Calculated properties

| Crystal | Space group | Case | experiment | Theory | Remark | Result |
|---|---|---|---|---|---|---|
| MoWN2 | P-3m1 | -1.2% uniaxial strain along [0001] | - | PET-OMAD-S (machine-learned potential) | - | volume 10 Å^3/atom |
| bcc cesium | - | - | shear modulus 0.65 GPa (bcc, 298 K), Young's modulus 1.7 GPa (bcc, 300 K, annealed), C11 2.6 GPa (bcc, C' extrapolated to 4.2 K from 63-78 K data), C12 2.06 GPa (cubic, single crystal, 78 K) | PBE | - | density of electronic states g(E) within roughly 0.2 eV on either side of the Fermi level 1.280 states/eV per atom; average Fermi velocity 5.454 10⁵ m/s; Hill-averaged shear modulus GH 0.62 GPa; Hill-averaged Young's modulus 1.68 GPa; C11 2.19 GPa; C12 1.85 GPa |
| VNb₂HfO₈ | Cmmm | +0.8% uniaxial strain parallel to [001] | - | optB86b-vdW | doubtful: the average over energy may be far from the value at the Fermi level itself, and can even change the other way | density of electronic states g(E) within roughly 0.4 eV on either side of the Fermi level 0.412 states/eV per atom |
| SnCd₂MgO₄ | Amm2 | - | - | LDA | - | computed direct band gap 0.780 eV |
| GaAlIn₂Sb₃As | Cm | - | - | PBEsol | - | θD from elastic constants 236.1 K |
| NiCoFeMn | Pmmm | - | - | SevenNet-l3i5 (machine-learned potential) | doubtful: it relaxed to a cell whose proportions differ from the given one's by over 8% | bulk modulus B 186 GPa |
| GaAl₂P₂As | P3m1 | - | - | PBEsol | - | E_f -0.5 eV per atom |
| PdCoGeSi | Pm | - | - | rev-vdW-DF2 | - | density of electronic states g(E) within roughly 0.2 eV on either side of the Fermi level 0.292 states/eV per atom |
| Hf2TiRuN4 | Pmmm | at 2 GPa | - | PBE | - | maximum first-shell bond length around hafnium 2.227 Å; ΔV/V0 -0.724 % |
| Sb₂Ba₂CuO₆ | I4/mmm | - | - | PBE | - | density of electronic states g(E) within roughly 0.4 eV on either side of the Fermi level 0.135 states/eV per atom |
| tetragonal PbTiO3 | P4mm | -1.5% uniaxial strain along [100] | - | PET-OMAD-S (machine-learned potential) | - | strain-induced change in total energy 1.212 meV per atom; applied uniaxial stress (σ > 0 for tension) -1.807 GPa |
| Nb₄AsP₃ | C2 | - | - | LDA | - | shortest Nb nearest-neighbour distance 2.500 Å; maximum first-shell bond length around niobium 2.560 Å |
| In₅P₄As | Imm2 | - | - | PBE | - | volume 27 Å^3/atom |
| ReMo₂WS₈ | - | 2D form | - | PBEsol | - | density of electronic states g(E) within roughly 0.2 eV on either side of the Fermi level 0.380 states/eV per atom |
| TiGeSi₂O₈ | Immm | (100) biaxial strain, ε = +1% | - | LDA | - | electron effective mass m* 1.02 m_e |
| rocksalt boron nitride | - | - | BN (hexagonal, P63/mmc): formation enthalpy -254.4 kJ/mol (298 K) | PET-OMAD-S (machine-learned potential) | doubtful: it includes the strain energy of another functional's geometry | E_f 0.3 eV per atom |
| InZnNiP | P3m1 | - | - | SevenNet-0 (machine-learned potential) | - | E_f -0.2 eV per atom |
| gadolinium hexaboride | Pm3̄m | - | Young's modulus 209 GPa (polycrystal, 96.7% dense), C11 467 GPa (single crystal, 200 K, ultrasonic), C12 51 GPa (single crystal, 200 K, ultrasonic) | r²SCAN | - | density of states at the Fermi level 0.145 states/eV per atom; spin polarization around the Fermi energy -22.59 %; Hill-averaged shear modulus GH 104.8 GPa; Hill-averaged Young's modulus 263.0 GPa; C11 488.4 GPa; C12 23.98 GPa |
| RuPbO₂S | P4/mmm | - | - | WC | doubtful | maximum spin magnetic moment on a single atom 0.166 μB |
| YSi₂NbO₈ | I4̄m2 | - | - | PBEsol | - | computed direct band gap 2.744 eV |
| Cu₃VTi₂ | P3m1 | under 4 GPa | - | LDA | - | density of electronic states g(E) within roughly 0.2 eV on either side of the Fermi level 0.846 states/eV per atom |
| NiMgO₂ | R3̄m | (0001) biaxial strain, ε = -1.2% | - | PW91 | - | maximum spin magnetic moment on a single atom 1.548 μB |
| Ga3AlO6 | Cm | -1% biaxial strain in the (001) plane | Al0.5Ga1.5O3 (alloy, monoclinic beta, C2/m): band gap 5.15 eV (film, XPS energy loss onset) | HSE06@PBE | - | computed bandgap energy 4.6 eV |
| HgZnSn2O6 | R3 | +1.2% biaxial strain in the (0001) plane | - | PBE | doubtful | hole eff. mass (directional harmonic avg.) 3.436 m_e |
| ScLaLuAlO6 | R3 | on the lattice of ScLaBiAlO6 | - | LDA | - | mean distance to the closest neighbouring atom 2.015 Å; ⟨d⟩ from the Lu site to its 6 NNs 2.274 Å |
| α-quartz silica | - | (0001) biaxial strain, ε = -0.5% | - | r²SCAN | - | strain-induced change in total energy 0.347 meV per atom; avg. in-plane stress (+ = tension) -0.474 GPa |
| AgCuCl₂ | P4/mmm | in the NaAgCl₂ lattice | - | LDA | - | computed bandgap energy 0.0 eV |
| Ba2SrSO6 | Fm-3m | - | - | PBE0@PBE | - | computed direct band gap 6.443 eV |
| CoFeCs₂F₆ | P3̄m1 | - | - | PBE+U | - | maximum spin magnetic moment on a single atom 3.800 μB |
| Cu₂AgCo₂ | C2/m | +2% uniaxial strain parallel to [001] | - | PBEsol | - | volume 12 Å^3/atom |
| SnMnIn₂Te₄ | I4̄2m | - | - | PBE | - | maximum spin magnetic moment on a single atom 3.952 μB |
| ZnLiF₃ | Cmcm | - | - | PET-MAD-S 1.6 (machine-learned potential) | - | minimum optical phonon frequency ω_min at the Γ point (imaginary modes negative) -112.8 1/cm |